Simulation summary

Cd2I6Mn [P-31m]; DFT-r2SCAN; net spin moment 0.6 μB per atom
MoO4Sn [I41md]; DFT-r2SCAN (remark: not the ground state); net spin moment 0.3 μB per atom
AlNiZn [P42/mmc], on the lattice of NiZnGa; SCAN; net spin moment 0.0 μB per atom
Hf2S2Se4V [C2], on the lattice of SnHf2S2Se4; rVV10; net spin moment 0.1 μB per atom
CGdSn [P4/nmm], on the lattice of GdSnO; DFT-HSE06; net spin moment 2.3 μB per atom
CrNi5 [P4/mmm]; DFT-r2SCAN; net spin moment 0.6 μB per atom
CoFe2Ni3Pt6 [C2/m]; DFT-r2SCAN; net spin moment 1.2 μB per atom
HfS6V2 [P-31m]; r2SCAN+D3(BJ)+SOC; net spin moment 0.2 μB per atom
TaFe2Ni [P4/mmm], at 2.5 GPa; LDA+SOC; net spin moment 0.6 μB per atom
MoAs2 [Pa-3]; DFT-PBEsol; net spin moment 0.7 μB per atom
SRO [I4/mcm], +2% uniaxial strain along [001], other dimensions held; DFT-r2SCAN; net spin moment 0.4 μB per atom; vs experiment: unstrained SrRuO3 (orthorhombic distorted perovskite (GdFeO3 type), Pnma): saturation moment per atom = 0.28 μB (high-field magnetization)
FeC2N2S2 [C2/m], -0.75% uniaxial strain along [100]; r2SCAN+rVV10 (remark: not the ground state); net spin moment 0.6 μB per atom
Ta3Ni [Pm-3n], on the lattice of Ta3Pd; r2SCAN+rVV10; net spin moment 0.0 μB per atom
LaNiO2 [P4/mmm], -3% biaxial strain in the (100) plane, other dimensions held; DFT-r2SCAN; net spin moment 0.2 μB per atom
hcp Co [P63/mmc]; PBEsol+SOC; net spin moment 1.6 μB per atom; vs experiment: saturation moment per atom = 1.72 μB (extrapolated to 0 K)
TaMnIrNi [Pmmm]; optB86b-vdW; net spin moment 0.6 μB per atom
uranium nitride bromide [P4/nmm]; DFT-r2SCAN; net spin moment 0.7 μB per atom
CoPt3 [Pm-3m], +3.6% shear strain between [110] and [001]; r2SCAN+SOC (remark: doubtful: the cells may be in different spin or electronic states, so their differences needn't come from the stated change); net spin moment 0.8 μB per atom; vs experiment: unstrained Co0.25Pt0.75 (Pm-3m): saturation moment per atom = 0.7 μB
ordered Ba0.5Ca0.5Eu2 [P4/mmm]; DFT-PBEsol; net spin moment 5.1 μB per atom
FeGe3Se2Te2 [Cm]; DFT-HSE06 (remark: not the ground state; doubtful: it relaxed to a cell whose proportions differ from the given one's by over 8%); net spin moment 0.5 μB per atom
L10 FePt [P4/mmm], at 6 GPa; SCAN; net spin moment 1.8 μB per atom; vs experiment: FePt (P4/mmm) at ambient pressure: net moment = 1.7 μB/atom
HgMn5S2Te4 [P3m1]; PBEsol+SOC (remark: not the ground state); net spin moment 2.1 μB per atom
MnNi2Zn4 [R-3m]; DFT-PBEsol; net spin moment 0.5 μB per atom
La2Co4Sb3As [Amm2]; r2SCAN+rVV10; net spin moment 0.4 μB per atom